DFT results

Compound & Symmetry & System & Functional & Remark & Result & observed \\
\hline
Li2PdSi & R-3m & - & r2SCAN meta-GGA & - & magnetization M 0.00 Bohr magnetons per atom & - \\
Na4InGa3Bi2Sb14 & Pm & (10-3) surface & r2SCAN+rVV10 & may be polar & surface energy per unit area 0.54 J m-2 & - \\
HfRh3B & Pm-3m & - & r2SCAN meta-GGA & - & shear modulus of elasticity 111 GPa; Young's modulus E 289 GPa & - \\
S₄Zr₃ & No. 214 & - & r2SCAN meta-GGA & - & theoretical electronic band gap 0.00 eV & - \\
Pt5ZnAs & P4/mmm & - & r2SCAN meta-GGA & - & ρλ product 15.0 10⁻¹⁶ Ω m²; ρλ figure of merit along the optimum axis 14.8 10⁻¹⁶ Ω m²; resistivity times electron mean free path along the axis where the product is largest 15.4 10⁻¹⁶ Ω m²; transport spin polarization (negative if minority spins dominate) 0.00 % & - \\
(021)-oriented AlCu₃ surface & No. 59 & - & r2SCAN meta-GGA & - & E_vac − E_F 4.71 eV & - \\
Al2Si2O7 & C2/c & - & HSE06 hybrid DFT & - & theoretical electronic band gap 7.17 eV & - \\
CaB₂O₄ (calcium metaborate) & No. 14 & - & r2SCAN meta-GGA & - & atomic volume 9.0 Å3/atom & CaB2O4 (Pccn): volume 10.35 Å³/atom (diffraction) \\
O₆Sr₄Ta & No. 140 & - & r2SCAN meta-GGA & - & formation energy from the elements -3.00 eV/atom & - \\
BeGeO₆Te & No. 102 & - & r2SCAN meta-GGA & - & magnetization M 0.00 Bohr magnetons per atom & - \\
delafossite CuCoO2 & R-3m & temperature: 300, mass of: Co, mass: 27.0 & Boltzmann equation in r2SCAN+U, with Co's mass set to 27 & - & κ_C/(κ_P + κ_C) at T = 300 K (phonon BTE, r2SCAN+U, mass substitution on one element) 0.10 %; four-phonon scattering fraction for heat-carrying phonons at 300 K (BTE, r2SCAN+U, one element's mass changed) 12.6 %; phonon mean free path at 50% cumulative lattice thermal conductivity at 300 K (BTE, r2SCAN+U, one element's mass changed) 123.2 nm; lattice thermal conductivity along the a axis at 300 K from the Boltzmann transport equation using r²SCAN+U, with the mass of one element altered 122.19 W/mK; lattice thermal conductivity along the b axis at 300 K (BTE, r2SCAN+U) with the atomic mass of one element modified 122.19 W/mK; phonon thermal conductivity in the c direction at 300 K from the BTE with r2SCAN+U force constants and an artificial mass for one element 88.55 W/mK & - \\
YScO2 & R-3m & - & r2SCAN meta-GGA & - & formation energy from the elements -3.16 eV/atom & - \\
CoFe₂Rh & No. 123 & - & r2SCAN meta-GGA & - & ρ 9.14 g/cc; E_compound − E_competing phases 13 meV per atom; atomization energy per atom 5.09 eV/atom; DOS at the Fermi level 0.58 per eV per atom & - \\
ordered Sn₀.₇₅Ge₀.₂₅ & No. 81 & temperature: 300, bands: hse06, doping: 20 & Boltzmann transport at a constant relaxation time (r2SCAN's bands fitted to HSE06's, with spin-orbit coupling) & - & peak thermoelectric power factor (PF) for holes at 300 K with a constant relaxation time of 10 fs 9.8 μW/(cm K²); maximum p-type power factor along the best axis at 300 K (τ = 10 fs) 12.1 μW/(cm K²); p-type PF_best/PF_worst at 300 K and the optimal doping for the best axis 2.3 & - \\
CdSb₂Sr₂ & No. 36 & temperature: 600, bands: hse06, carriers: holes, doping: 19 & AMSET without the carriers' screening of phonons (r2SCAN's bands fitted to HSE06's, with spin-orbit coupling) & - & p-type Seebeck coefficient S (10¹⁹ cm⁻³, 600 K, AMSET) 330 μV K⁻¹; maximum p-type power factor at 600 K from AMSET 9.6 μW/(cm K²); (S²σ)_max for hole doping along the highest-PF axis (AMSET, T = 600 K) 11.7 μW/(cm K²); AMSET p-type PF_best/PF_worst at 600 K and the optimal doping for the best axis 1.4; peak p-type ZT at 600 K with an assumed lattice thermal conductivity 0.43 & - \\
AlGaO₃ & No. 148 & - & HSE06 hybrid DFT & - & theoretical minimum vertical gap between the valence and conduction bands 6.22 eV; ρ 5.32 g/cc; E_compound − E_competing phases 19 meV per atom & AlGaO3 (alloy, R-3c): band gap 6.45 eV (film, XPS energy-loss onset) \\
As₄FeGa₃ & No. 115 & - & r2SCANh & - & electronic band gap (r2SCANh hybrid meta-GGA) 1.46 eV; difference between the direct and fundamental band gaps (r2SCANh) 0.03 eV & - \\
Y3InTe6 & R3 & - & r2SCAN meta-GGA & - & magnetization M 0.00 Bohr magnetons per atom & - \\
As₂C₂Th₃Y & No. 166 & spin-orbit: if heavy & the bands' velocities (r2SCAN, with PBEsol's spin-orbit correction) & - & plasma energy ħω_p calculated with r2SCAN, including any SOC shift 2.56 eV & - \\
K3Nb3O6(BO3)2 & P31m & (3-1-21) surface & r2SCAN meta-GGA & perhaps lowered by a distortion & surface energy per unit area 1.24 J m-2 & - \\
AuCu₂Se₄V & No. 111 & - & HSE06 hybrid DFT & - & theoretical minimum vertical gap between the valence and conduction bands 1.76 eV & - \\
Pb₄Se₅Sn & No. 87 & - & r2SCAN+rVV10 & - & ρ 7.81 g/cc; E_compound − E_competing phases 12 meV per atom; atomization energy per atom 3.56 eV/atom & - \\
BaMg2Cd2Te5 & P-4m2 & - & r2SCAN meta-GGA & - & magnetization M 0.00 Bohr magnetons per atom & - \\
Pa₃RhSn₃Tc₂ & No. 174 & - & r2SCAN meta-GGA & - & transport spin polarization (negative if minority spins dominate) 0.00 %; lowest plasma frequency ω_p along any direction 1.84 eV; ω_p (maximum over directions) 2.30 eV; ρλ product 29.1 10⁻¹⁶ Ω m²; ρλ figure of merit along the optimum axis 26.7 10⁻¹⁶ Ω m²; resistivity times electron mean free path along the axis where the product is largest 30.5 10⁻¹⁶ Ω m² & - \\